Calculated properties

1. BiSbSe3, sheet, +3% biaxial strain in its plane: DFT (PBE) E(ε) − E(0) 12.79 meV/atom, avg. in-plane σ_2D (tension > 0) 2.284 N/m
2. hexagonal CoRh [P-6m2, No. 187]: DFT (PBE) magnetic moment 1.2 Bohr magnetons per atom
3. tetragonal ordered Sn0.2Ge0.8O [I4/mmm, No. 139]: r2SCAN meta-GGA (remark: doubtful: it includes the strain energy of another functional's geometry) E_f -0.9 eV per atom
4. orthorhombic IrRu2NbO8 [Cmm2, No. 35], +2% [001] uniaxial strain, lateral dimensions fixed: DFT-LDA DOS near E_F (about ±0.4 eV) 0.485 states/eV per atom, E(ε) − E(0) 5.293 meV/atom, uniaxial stress σ (positive in tension) 8.751 GPa
5. monoclinic SiCl3 [C2/m, No. 12]: DFT-LDA lowest q = 0 optical phonon frequency ν_opt (minus sign if imaginary) 32.96 cm-1
6. rock-salt HfN: SCAN DOS near E_F (about ±0.2 eV) 0.291 states/eV per atom, mean magnitude of the group velocity on the Fermi surface 11.31 10⁵ m/s, G_H 168.3 GPa, Hill-averaged Young's modulus 423.4 GPa, elastic stiffness c11 636.0 GPa, elastic stiffness c12 119.4 GPa [measured: shear modulus = 141 GPa (isotropic average), Young's modulus = 420 GPa (ceramic, 298 K, 5% porosity), C11 = 679 GPa (rock salt), C12 = 119 GPa (rock salt)]
7. monoclinic ordered WGe0.5Si1.5 [P2/m, No. 10], +2.25% shear, axes [001] and [010]: DFT (PBEsol) DOS near E_F (about ±0.4 eV) 0.165 states/eV per atom, E(ε) − E(0) 3.485 meV/atom, tangential stress 3.605 GPa
8. NaBiTi2O6 [P4mm], +1.5% biaxial strain in the (001) plane, other dimensions held: r2SCAN meta-GGA theoretical bandgap energy 2.7 eV [measured: unstrained Bi0.5Na0.5TiO3 (rhombohedral perovskite, R3c): band gap = 3.3 eV]